DFT (PBEsol) gives full-Heusler NbFe2Al (Fm-3m) (-2% biaxial strain in the (110) plane) a cell volume per atom of 12.2 Å³/atom.
MACE-MPA-0 (machine-learned potential) gives AgInSe2 (R-3m) (+0.75% biaxial strain in the (11-20) plane) (remark: without LO-TO splitting) an ω_max(Γ) of 141 1/cm. When unstrained AgInSe2 (I-42d) is measured, the highest zone-centre phonon is 219 cm⁻¹ (single crystal, polarised far-infrared reflectivity at room temperature).
DFT (PBEsol) predicts that tetragonal AgCl (silver monochloride) (P4_2/mnm) has a formation energy per atom of -0.39 eV atom⁻¹. Experimentally, AgCl (cerargyrite, Fm-3m) has a formation enthalpy of -127.07 kJ/mol (298 K).
optB88-vdW gives orthorhombic Cu2ZnPbS2Se2 (Fmm2) a formation energy per atom of -0.44 eV atom⁻¹.